Simulation summary

| formula | symmetry | case | lab value | functional | remark | result |
|---|---|---|---|---|---|---|
| InGaAsSb | Pmm2, orthorhombic | ε_[100] = +1.2%, uniaxial | - | GGA-PBE | - | lattice parameter a 4.413 Å; cell length b 4.395 Å; c-axis length 6.193 Å; D_calc 5.271 g/cm^3; nearest-neighbor distance averaged over all atoms 2.634 Å; shortest center-to-vertex distance in the Sb coordination polyhedron 2.680 Å |
| γ-Fe2SiO4 | Fd-3m | - | volume = 9.98 Å³/atom (296 K, diffraction) | GGA-PBEsol | - | mean atomic volume 9.8 Å³/atom |
| Sr3Fe2TeO9 | P-3m1, trigonal | - | - | PBE+U | - | lattice parameter a 5.641 Å; c-axis length 6.945 Å |
| B20 osmium monosilicide | - | - | volume = 13.22 Å³/atom (diffraction) | PBE+SOC | - | mean atomic volume 13.8 Å³/atom |
| GeSi2C2Sn | Imm2, orthorhombic | at 6 GPa | - | r²SCAN | - | mean atomic volume 14.4 Å³/atom |
| La2PbSnO6 | R-3, rhombohedral | biaxially strained by +2% in the (0001) plane | - | HSE | - | calculated lowest direct bandgap 3.836 eV |
| Sc2TiSiO7 | Cm, monoclinic | -3.6% (001) biaxial strain, out-of-plane dimension fixed | - | GGA-PBE | - | strain energy 37.64 meV/atom; direction-averaged in-plane stress σ_ip (positive for tension) -13.73 GPa |
| B2 TiOs | Pm-3m | - | - | TPSS | - | electronic density of states near the Fermi level (within about 0.2 eV) 0.183 states/eV per atom; mean Fermi speed 7.340 10⁵ m/s |
| NaLiNb2S6 | R3, rhombohedral | - | - | HSE03 | - | calculated bandgap energy 1.34 eV |
| GeSi2N4 | Pm, monoclinic | biaxially strained by -3.6% in the (100) plane | - | DFT-LDA | - | mean atomic volume 10.4 Å³/atom |
| PtTi2 | Immm, orthorhombic | - | - | PET-MAD-S 1.6 (machine-learned potential) | - | ΔE_f -0.32 eV atom⁻¹ |
| CaFe2ZrO6 | R32 | - | - | MACE-MPA-0 (machine-learned potential) | without LO-TO splitting | highest phonon wavenumber at q = 0 (without LO–TO splitting) 542 1/cm |
| Mo4N3 | I4/mmm, tetragonal | - | - | SevenNet-0 (machine-learned potential) | - | lowest zone-center optical phonon frequency (negative if imaginary) -142.5 1/cm |
| zinc-blende aluminum phosphide | - | - | - | PET-OMAD-S+D3(BJ) (machine-learned potential) | - | isotropic shear modulus μ (Hill approximation) 42.66 GPa; polycrystalline Young's modulus (Hill) 110.1 GPa; c11 125.1 GPa; c12 68.92 GPa; c44 56.46 GPa; Poisson's ratio (Hill) 0.291 |
| NiWO4 (nickel tungstate) | P2/c, monoclinic | in the ferromagnetic phase | NiWO4 (P2/c): ordered moment = 2.25 μB (for Ni, by neutron diffraction, on a single crystal) | LDA+U | - | largest atomic spin magnetic moment 1.756 Bohr magnetons |
| BeCo2O3 | Imm2, orthorhombic | - | - | GGA-PBE | - | mean atomic volume 9.7 Å³/atom |
| Pb3Se2Te | C2/m, monoclinic | biaxially strained by +2% in the (001) plane | - | GGA-PBE | - | mean atomic volume 32.4 Å³/atom |
| Bi4Sb2Te9 | - | two-dimensional crystal, strained -0.5% along both in-plane axes | - | GGA-PBEsol | - | ionisation energy 5.13 eV |
| GaAlP2 | R3m, rhombohedral | - | - | GGA-PBE | - | mean atomic volume 20.9 Å³/atom |
| Ni3Cu3Sn2 | Pm, monoclinic | - | - | optB88-vdW | - | electronic density of states near the Fermi level (within about 0.2 eV) 0.509 states/eV per atom |
| LiYO2 | I41/amd, tetragonal | keeping the LiInO2 lattice | - | HSE06@PBE | - | calculated bandgap energy 5.94 eV |
| InAlO3 | R32 | - | - | MACE-MPA-0 (machine-learned potential) | - | bulk elastic modulus 186 GPa |
| InAl2As3 | P3m1, trigonal | biaxially strained by -2% in the (0001) plane | - | r²SCAN | - | mean atomic volume 23.9 Å³/atom |
| CdZn3S2Se2 | P3m1, trigonal | -3.6% (0001) biaxial strain, out-of-plane dimension fixed | - | Stillinger-Weber (force field) | - | strain energy 33.63 meV/atom; direction-averaged in-plane stress σ_ip (positive for tension) -7.436 GPa |